Crystal	Space group	System	Theory	Remark	Result	expt.
Hf3S4Se2	-	two-dimensional crystal	PBEsol	-	E_vac − E_CBM 5.13 eV	-
calcium strontium titanium oxide CaSrTi2O6	No. 25	-1% biaxial strain in the (001) plane	PET-OMat-S (machine-learned potential)	-	atomic volume 12.4 Å3/atom	-
GeBi2Te4	-	sheet	rev-vdW-DF2	-	calculated Eg^dir 0.616 eV	-
zinc tin oxide ZnSnO2	No. 6	-	PBEsol+U	-	calculated Eg^dir 0.920 eV	-
niobium tantalum molybdenum carbide NbTa2MoC4	No. 35	-	MACE-MPA-0 (machine-learned potential)	-	atomic volume 11.4 Å3/atom	-
Pb2ZrTiO6 (PZT 50/50)	No. 25	+0.75% uniaxial strain along [100]	PBEsol	-	distance from zirconium to the furthest atom in its first coordination sphere 2.286 Å; strain averaged over the two transverse directions -0.296 %	-
titanium nickel silicide Ti7NiSi8	No. 6	-2.25% biaxial strain in the (001) plane	PBEsol	-	atomic volume 13.9 Å3/atom	-
Lu-Y-Os-Mg compound LuYOsMg	No. 216	+0.8% uniaxial strain along [110]	PBEsol	-	density 9.594 g/cm³; average nearest-neighbor distance 2.982 Å; shortest bond length from Os to its first coordination sphere 2.979 Å; distance from osmium to the furthest atom in its first coordination sphere 3.013 Å; strain averaged over the two transverse directions -0.279 %	-
Ni3Al (trinickel aluminide)	No. 225	on the lattice of Ni3Sn	PBE	-	average band velocity magnitude at EF 2.658 10⁵ m/s; largest atomic spin magnetic moment 0.000 Bohr magnetons	unstrained Ni3Al (cubic Cu3Au type (L1_2), Pm-3m): ordered moment = 0.075 μB (for Ni, magnetisation)
tsumgallite (HGaO2)	-	+1.5% uniaxial strain along [010], other dimensions held	MACE-MPA-0 (machine-learned potential)	-	strain energy per atom 1.586 meV atom⁻¹; applied uniaxial stress (σ > 0 for tension) 3.916 GPa	-
ErNbO4 (erbium niobate)	No. 119	+2% biaxial strain in the (001) plane	SevenNet-l3i5 (machine-learned potential)	-	atomic volume 15.2 Å3/atom	-
molybdenum tungsten oxide MoWO6	No. 123	+1% biaxial strain in the (001) plane	PBE	without LO-TO splitting	highest-frequency Γ mode without LO–TO splitting 918 cm⁻¹	-
indium gallium selenide InGaSe2	No. 164	-	PBE+D3(BJ)	-	frequency of the lowest Γ-point optical mode (negative values denote imaginary frequencies) 17.83 cm⁻¹	-
Ge2ZrTiO6	Fm-3m	-	rSCAN	-	calculated Eg 1.98 eV	-
Bi3Te2Se	No. 156	-1.6% biaxial strain in the (0001) plane	PBE+D3(BJ)	-	a 4.294 Å; c-axis length 23.73 Å; density 8.422 g/cm³; average nearest-neighbor distance 3.025 Å; shortest bond length from Te to its first coordination sphere 3.045 Å; distance from tellurium to the furthest atom in its first coordination sphere 3.468 Å	-
PbSnSeTe	R3m	-	PBEsol	-	atomic volume 29.7 Å3/atom	-
SnSi5C3Ge3	No. 156	-	r²SCAN+rVV10	-	density of states within about 0.4 eV of the Fermi energy 0.108 states/eV per atom	-
ZrSiO4 (zirconium silicate)	No. 119	-	r2SCAN	-	atomic volume 11.4 Å3/atom	ZrSiO4 (I41/amd): volume = 10.94 Å³/atom (diffraction)
ScAlN2	P3m1	+3.6% uniaxial strain along [11-20], other dimensions held	PET-OMAD-S+D3(BJ) (machine-learned potential)	-	strain energy per atom 12.06 meV atom⁻¹; applied uniaxial stress (σ > 0 for tension) 8.742 GPa	-
SnGeO2	Cm	-	HSE06@PBE	-	calculated Eg 2.41 eV	-
orthorhombic NiGe	Pnma	-1% biaxial strain in the (001) plane	PBEsol	-	a 5.245 Å; lattice constant b 3.425 Å; c-axis length 5.803 Å; density 8.368 g/cm³; average nearest-neighbor distance 2.319 Å; shortest bond length from Ge to its first coordination sphere 2.319 Å	NiGe (Pnma): a = 5.381, b = 3.428, c = 5.811 Å (on the paper's own axes)
Li2TaPO6	No. 148	-	HSE06@PBE	-	calculated Eg 5.38 eV	-
Al2Sn2O7	C2/m	-	vdW-DF-C09	doubtful: it relaxed to a cell whose proportions differ from the given one's by over 8%	ΔEf -2.03 eV/atom	-
Pb5SeTe4	No. 166	-4.5% uniaxial strain along [11-20]	MACE-MPA-0 (machine-learned potential)	-	strain energy per atom 9.288 meV atom⁻¹; applied uniaxial stress (σ > 0 for tension) -1.888 GPa	-